DFT-PBEsol predicts that Pt4CuAg3Bi8 (P-3m1) has a formation energy from the elements of -0.14 eV per atom.
DFT-PBEsol gives the (100) GaNi2Pt surface (I-4m2) (5.6 Å thick film) a γ_surf of 2.11 J/m2.
hybrid DFT (HSE06) predicts that F substituting for O in Zn3CdO4 (P-43m) (sublattice concentration 1/16) has a calculated widest DOS gap near the Fermi level E_F of 1.638 eV and a calculated electronic gap between occupied and empty levels of 0.000 eV. Experimentally, Zn3CdO4 (alloy, P63mc) has a band gap of 2.46 eV (film, near-band-edge luminescence).
PET-OMat-S (machine-learned potential) gives the (010) FeMnB2 surface (Amm2) (7.2 Å thick film) a γ_surf of 3.15 J/m2.
hybrid DFT (HSE06) gives neutral interstitial N in ZnHf4N2 (P2_1/m) (28-site supercell) an electronic density of states near the Fermi level (within about 0.4 eV) of 0.213 states/eV per atom.
HISS gives the (11-20) Al3CuNi surface (R3m) (8.3 Å thick film) an electronic density of states near the Fermi level (within about 0.2 eV) of 0.328 states/eV per atom.
HISS predicts that the (010) HgAg2GeSSe3 surface (Cm) (4.1 Å thick film) has an electron affinity (EA) of 3.57 eV.
BEEF-vdW gives GaMo2C MAX phase (P6_3/mmc) an electronic density of states near the Fermi level (within about 0.4 eV) of 0.594 states/eV per atom.
rMS-RPBEl predicts that Hf4GeC2S (P-6m2) has an electronic density of states near the Fermi level (within about 0.4 eV) of 0.286 states/eV per atom.
hybrid DFT (HSE06) gives the (010) ZnNi2ScY surface (Imm2) (10.4 Å thick film) an electronic density of states near the Fermi level (within about 0.2 eV) of 0.638 states/eV per atom.
DFT-PBEsol predicts that Al4NiPtRu2 (R-3m) has a calculated E_g of 0.00 eV.
rSCAN gives Hg2GePbP4 (I-4) a formation energy from the elements of 0.10 eV per atom.
OFR2 gives Sn substituting for Zn in ZnAuTi4C2 (P-6m2) (sublattice concentration 1/4) (remark: doubtful: it includes the strain energy of another functional's geometry) a substitutional energy of -1.29 eV.
HISS gives NbMoSSe3 (Pmm2) an electronic density of states near the Fermi level (within about 0.4 eV) of 0.292 states/eV per atom.
CAM-B3LYP gives Pt substituting for Ti (site 1 of 2) in TiBaO3 (C222_1) (sublattice concentration 1/6) a calculated widest DOS gap near the Fermi level E_F of 6.456 eV and a calculated electronic gap between occupied and empty levels of 6.456 eV. As measured, TiBaO3 (perovskite) has a band gap of 3.2 eV (approximate, undoped).
DFT (r2SCAN) gives the (100) surface of Nb5Sn (Cmmm) (4.6 Å film) a γ_surf of 1.98 J/m2.